DFT results

With GGA-PBE, we obtain for Al1 As1 Ga1 N1 (space group No. 17) a volume of 17 Å^3/atom. Calculations on ordered Al0.5Ga0.5 (space group No. 123) with PET-OMat-S (machine-learned potential) yield a volume of 18 Å^3/atom. Calculations on IrCuAl2 (space group P63mc) with PET-OMat-S (machine-learned potential) yield a volume of 15 Å^3/atom. With PBEsol+D3, we obtain for Mg6SiGe2 (space group Immm) a volume of 21 Å^3/atom. With PET-OMat-S (machine-learned potential), we obtain for Fe1 Ni1 (space group No. 221) a volume of 11 Å^3/atom. Experiment gives Fe1 Ni1 (P4/mmm) a volume of 11.49 Å³/atom (diffraction). Calculations on B1 MnO with rigid-ion Morse (force field) (remark: not the ground state) yield a volume of 11 Å^3/atom. As measured, it has a volume of 10.96 Å³/atom (diffraction). With MACE-MPA-0 (machine-learned potential), we obtain for C1 Hf2 N3 Zr2 (space group No. 164) a volume of 12 Å^3/atom. Calculations on K1 O12 P3 Sn4 (space group No. 161) with LAK yield a volume of 17 Å^3/atom. As measured, it has a volume of 16.74 Å³/atom (293 K, diffraction). Calculations on Hf1 O4 V1 (space group No. 7) with WC yield a volume of 10 Å^3/atom. With r²SCAN+D3(BJ), we obtain for rock salt MgSe (space group No. 225) a volume of 20 Å^3/atom. Calculations on ordered Al0.5In0.5P0.5As0.5 (space group No. 24) with GGA-PBE yield a volume of 25 Å^3/atom. Calculations on high-temperature clinoenstatite (MgSiO3) (space group No. 15) with GGA-PBE yield a volume of 11 Å^3/atom. In experiments on MgSiO3 (Pbca), the volume is 10.42 Å³/atom (diffraction).